{"formula": "tetragonal Rh2VSn", "sg": "I4/mmm", "xc": "r²SCAN+rVV10", "heat of formation [eV per atom]": -0.51}
{"formula": "trigonal lead germanate (Pb5Ge3O11)", "sg": "P3", "xc": "optB86b-vdW", "mean atomic volume [Å3/atom]": 17.2, "measured": "volume = 16.76 Å³/atom (diffraction)"}
{"formula": "spinel cadmium chromium selenide", "xc": "HSE06", "orientation-averaged shear modulus G [GPa]": 29.5, "E (polycrystalline average) [GPa]": 77.9, "Poisson coefficient ν in the isotropic approximation": 0.321, "C11 [GPa]": 98.8, "C12 [GPa]": 59.5, "C13 [GPa]": 59.5}
{"formula": "rock-salt silver bromide", "xc": "revPBE+D3", "static dielectric constant κ": 11.9, "measured": "static permittivity = 13.1 (rock-salt, at 1 MHz)"}
{"formula": "green phase BaTm2CuO5", "xc": "B3LYP", "remark": "4f levels left out", "calculated band gap [eV]": 3.65}
{"formula": "orthorhombic barium carbonate", "sg": "Pnma", "xc": "BEEF-vdW", "heat of formation [eV per atom]": -2.33, "measured": "formation enthalpy = -1216.3 kJ/mol, or -2.5212 eV/atom (witherite, 298 K)"}
{"formula": "alpha-BaZn2As2", "xc": "PBE", "lattice parameter along the a axis [Å]": 10.118, "cell length b [Å]": 4.289, "lattice constant c [Å]": 10.957, "measured": "a = 10.01, b = 4.246, c = 10.91 Å (diffraction, on the paper's own axes)"}
{"formula": "BaCuSeF", "sg": "P4/nmm", "xc": "r²SCAN+D3", "lattice parameter along the a axis [Å]": 4.196, "lattice constant c [Å]": 9.113, "measured": "a = 4.239, c = 9.122 Å"}
{"formula": "triclinic BaPd(IO3)4", "sg": "P1", "xc": "RPBE", "remark": "it relaxed far from the starting structure", "heat of formation [eV per atom]": -0.53}
{"formula": "orthorhombic tetrapotassium hexaniobate (K4Nb6O17)", "sg": "Pna21", "case": "r²SCAN-relaxed geometry", "xc": "HSE06 with spin-orbit coupling", "calculated band gap [eV]": 4.32, "measured": "band gap = 3.3 eV"}
{"formula": "monoclinic zinc tungstate (ZnWO4)", "sg": "P2/c", "xc": "r²SCANh", "calculated direct band gap [eV]": 4.24}
{"formula": "cubic TmPt2", "sg": "Fd-3m", "xc": "optB86b-vdW", "heat of formation [eV per atom]": -1.12}
{"formula": "SrAuSi3", "sg": "I4mm", "xc": "r²SCAN0", "T_Debye [K]": 346, "measured": "Debye temperature = 410 K (polycrystal, calorimetric, low-temperature specific heat)"}
{"formula": "zircon-type lutetium phosphate", "sg": "I41/amd", "xc": "r²SCAN+D3", "heat of formation [eV per atom]": -3.30, "measured": "formation enthalpy = -1956 kJ/mol (powder, 298.15 K, oxide-melt solution calorimetry)"}
{"formula": "zircon-type europium orthovanadate", "xc": "HSEsol", "lattice parameter along the a axis [Å]": 7.179, "lattice constant c [Å]": 6.290, "measured": "a = 7.241, c = 6.368 Å (zircon, 300 K, powder XRD)"}
{"formula": "monoclinic LiAlSi2O6", "sg": "C2/c", "xc": "MS2", "orientation-averaged shear modulus G [GPa]": 83.6, "E (polycrystalline average) [GPa]": 211, "Poisson coefficient ν in the isotropic approximation": 0.260, "C11 [GPa]": 228, "C12 [GPa]": 96.7, "C13 [GPa]": 107, "measured": "shear modulus = 72 GPa (spodumene, single crystal, 298 K, isotropic average), Poisson's ratio = 0.26 (spodumene, isotropic Voigt-Reuss-Hill average from single-crystal elastic constants); LiAlSi2O6 (keatite type, P41212): Young's modulus = 118 GPa (ceramic)"}
{"formula": "ZnCr2Se4", "sg": "Fd-3m", "xc": "BEEF-vdW", "heat of formation [eV per atom]": -0.62}
{"formula": "Bi2Fe4O9", "sg": "Pbam", "xc": "AM05", "mean atomic volume [Å3/atom]": 13.3, "measured": "volume = 13.43 Å³/atom (diffraction)"}
{"formula": "kesterite CZTS", "xc": "PBEsol", "lattice parameter along the a axis [Å]": 5.374, "lattice constant c [Å]": 10.753, "measured": "a = 5.434, c = 10.842 Å (kesterite, X-ray powder diffraction)"}
{"formula": "tetragonal RuIn3", "sg": "P42/mnm", "xc": "r2SCAN", "heat of formation [eV per atom]": -0.24}
{"formula": "Fe2(SeO3)3", "sg": "P63/m", "xc": "PBEsol", "lattice parameter along the a axis [Å]": 7.913, "lattice constant c [Å]": 7.331, "measured": "a = 7.872, c = 7.326 Å (single crystal, single-crystal X-ray diffraction)"}
{"formula": "trigonal lithium hexafluorozirconate (Li2ZrF6)", "sg": "P-31m", "xc": "B3LYP", "calculated band gap [eV]": 9.20}
{"formula": "C40 chromium disilicide", "xc": "vdW-DF3-opt2", "heat of formation [eV per atom]": -0.34, "measured": "formation enthalpy = -0.334 eV/atom (298 K)"}
{"formula": "cubic dysprosium oxide (Dy2O3)", "sg": "Ia-3", "xc": "MS2", "heat of formation [eV per atom]": -3.66, "measured": "formation enthalpy = -1860 kJ/mol (C-type cubic (bixbyite), 298 K)"}
{"formula": "gillespite I (BaFeSi4O10)", "xc": "r²SCAN0", "calculated direct band gap [eV]": 5.32}
{"formula": "monoclinic cadmium tetraphosphide (CdP4)", "sg": "P21/c", "xc": "vdW-DF3-opt2", "calculated direct band gap [eV]": 0.45, "measured": "band gap = 1.15 eV (monoclinic, polycrystal, thermal gap from electrical measurements, resistivity and Hall constant)"}
{"formula": "Rb2AgVS4", "sg": "Fddd", "xc": "PBEsol", "calculated direct band gap [eV]": 1.47}
{"formula": "hexagonal barium hexaferrite (BaFe12O19)", "sg": "P63/mmc", "xc": "RPBE", "mean atomic volume [Å3/atom]": 11.3, "measured": "volume = 10.75 Å³/atom (diffraction)"}
{"formula": "monoclinic sodium trihydrogen selenite (NaH3Se2O6)", "sg": "P21/c", "xc": "optB88-vdW", "lattice parameter along the a axis [Å]": 5.764, "cell length b [Å]": 4.803, "lattice constant c [Å]": 11.617, "β [degrees]": 118.71}
{"formula": "half-Heusler ZrCoSb", "sg": "F-43m", "xc": "LDA", "longitudinal sound velocity [km s⁻¹]": 5.73, "transverse elastic wave velocity [km s⁻¹]": 3.24, "T_Debye [K]": 410, "measured": "longitudinal speed of sound = 5.488 km/s (half-Heusler, ceramic), transverse speed of sound = 3.144 km/s (half-Heusler, ceramic), Debye temperature = 376 K (polycrystal, 96% dense, from elastic constants, from pulse-echo sound velocities)"}
{"formula": "Sc2Co", "sg": "I4/mcm", "xc": "r2SCAN", "local spin moment on Sc [μB]": 0.00, "local spin moment on Co [μB]": 0.87}
{"formula": "trigonal EuMg2Sb2", "sg": "P-3m1", "xc": "r2SCAN", "lattice parameter along the a axis [Å]": 4.702, "lattice constant c [Å]": 7.710, "measured": "a = 4.695, c = 7.724 Å (diffraction)"}